Calculated properties

With SevenNet-l3i5 (machine-learned potential), we obtain for Hf2N (space group P42/mnm) (+3.6% biaxial strain in the (001) plane) (remark: without LO-TO splitting) a maximum zone-center phonon frequency (no LO-TO splitting) of 422 1/cm.
With PW91, we obtain for HgZnSiS4 (space group I-4) an average volume per atom of 23 Å3/atom.
When NiAl (Pm-3m) at ambient pressure is measured, the volume is 11.96 Å³/atom (diffraction). Calculations on CsCl-type NiAl (at 8 GPa) with MEAM (force field) yield an average volume per atom of 11 Å3/atom.
Calculations on Sc2TiBiO6 (space group R3) with PBEsol (remark: doubtful: it includes the strain energy of another functional's geometry) yield an E<sub>form</sub> of -2.8 eV/atom.
Calculations on LaYPt4Si4 (space group Cmmm) (+0.5% uniaxial strain along [100]) with r2SCAN yield a longest Pt–neighbour distance in the first coordination sphere of 2.738 angstrom and an average lateral strain of -0.212 %.
When HfO2 (amorphous) is measured, the band gap is 5.7 eV (electron energy loss spectroscopy). Calculations on rutile HfO2 (space group P42/mnm) with GW (G0W0@PBE) yield a calculated bandgap energy of 5.4 eV.
With PET-OMat-S (machine-learned potential), we obtain for LiAg<sub>2</sub>BN<sub>2</sub> (space group I4/mmm) an average volume per atom of 14 Å3/atom.
Calculations on HfZrO4 (space group Cmmm) with PBE yield an E − E(Pc) of 23.91 meV atom⁻¹.
With PBE, we obtain for a sheet of MoWTe4 (+1.5% biaxial strain in its plane) a VBM depth below vacuum of 4.8 eV.
Calculations on Fe<sub>3</sub>CoNi<sub>3</sub> (space group Imm2) with PBEsol yield a DOS near E<sub>F</sub> (about ±0.2 eV) of 1.026 states/eV per atom, an electron spin polarization in an energy window around E<sub>F</sub> of -59.77 % and a largest on-site spin moment of 2.526 μB.
With MACE-MPA-0 (machine-learned potential), we obtain for TiTaRu<sub>2</sub> (space group P4/mmm) a G<sub>Hill</sub> of 58.77 GPa, an isotropic Young's modulus in the Voigt–Reuss–Hill (VRH) scheme of 162.2 GPa, an elastic modulus C<sub>11</sub> of 324.5 GPa, an elastic modulus C<sub>12</sub> of 159.6 GPa, an elastic modulus C<sub>13</sub> of 203.1 GPa and an elastic modulus C<sub>33</sub> of 249.3 GPa.
Calculations on K<sub>2</sub>SnBr<sub>6</sub> (space group Fm-3m) (at 2 GPa) with PBE yield a calculated direct gap E<sub>g</sub>,dir of 0.948 eV.
With PBEsol, we obtain for AlGaPAs (space group Cm) a hole conductivity effective mass (directional harmonic mean) of 0.213 m_0.
With PBE+U, we obtain for Sr3CoTaO7 (space group Aea2) an average volume per atom of 14 Å3/atom.
Calculations on cubic SrTiO3 (space group Pm-3m) (+1.6% biaxial strain in the (001) plane) with PBE+U yield a strain energy per atom of 6.433 meV atom⁻¹ and an average in-plane stress (tensile positive) of 5.054 GPa.
With PBE, we obtain for cubic LaAlO3 (space group Pm-3m) a S-wave velocity of the polycrystalline material of 4.489 km/s and a Debye temperature (elastic) of 664.0 K.
With rev-vdW-DF2, we obtain for NbReS<sub>4</sub> (space group P-6m2) a net spin moment of 0.0 Bohr magnetons per atom.
In experiments on Mg0.25Zn0.75O (alloy, wurtzite, P63mc), the band gap is 3.8 eV (film, 300 K, optical absorption). With PBE0@PBE, we obtain for MgZn3O4 (space group Cm) a calculated bandgap energy of 3.8 eV.
With LDA, we obtain for an atomically thin sheet of S8VWZr2 (remark: not the ground state) a calculated bandgap energy of 0.0 eV.
Calculations on Hg<sub>2</sub>Mg<sub>3</sub>S<sub>4</sub>Se (space group R3m) (+2% (0001) biaxial strain, out-of-plane dimension fixed) with PW91 yield a hole conductivity effective mass (directional harmonic mean) of 0.244 m_0, a strain energy per atom of 7.923 meV atom⁻¹ and an average in-plane stress (tensile positive) of 2.395 GPa.
Calculations on antiperovskite Cr<sub>3</sub>PtN ((111) in-plane biaxial strain of +1.2%) with MACE-MPA-0 (machine-learned potential) yield an average volume per atom of 11 Å3/atom.
With PET-OMat-S (machine-learned potential), we obtain for PbGe<sub>3</sub> (space group P-4m2) an E<sub>form</sub> of 0.2 eV/atom.
With PBE, we obtain for CdZn5O6 (space group Pmm2) (+1.6% biaxial strain in the (001) plane) a longest Zn–neighbour distance in the first coordination sphere of 2.026 angstrom and an out-of-plane strain normal to (001) of -2.527 %.
With r2SCAN, we obtain for Fe<sub>3</sub>Ta<sub>4</sub>O<sub>13</sub> (space group Cm) a largest on-site spin moment of 3.560 μB.
Calculations on NdCo9Ga4 (space group #140) with PBE yield a lattice parameter a of 7.978 angstrom and a lattice parameter c of 11.73 angstrom.
With PBE, we obtain for GaAl<sub>4</sub>As<sub>5</sub> (space group Imm2) (under uniaxial strain of +1% in the [001] direction) a strain energy per atom of 0.552 meV atom⁻¹ and a uniaxial stress (tension positive) of 0.756 GPa.
With LDA, we obtain for MgHgS<sub>2</sub> (space group R3m) an electron effective mass m* of 0.10 m_0.
With LDA, we obtain for Mn<sub>2</sub>ZrTiO<sub>6</sub> (space group R3) ((0001) in-plane biaxial strain of +0.75%) an out-of-plane strain normal to (0001) of -0.784 %.
Calculations on SnTaGe2 (space group #156) with PET-OMAD-S (machine-learned potential) yield a bulk modulus B<sub>0</sub> of 55 GPa.
Calculations on In<sub>3</sub>ScO<sub>6</sub> (space group R3) with PBE yield an average volume per atom of 13 Å3/atom.
With r2SCAN, we obtain for KNa2AgO2 (space group I4mm) a lowest optical phonon frequency at Γ (imaginary shown as negative) of 88.11 1/cm.
Calculations on HfMoO<sub>4</sub> (space group P4/mmm) with PBEsol (remark: not the ground state) yield a calculated bandgap energy of 0.2 eV.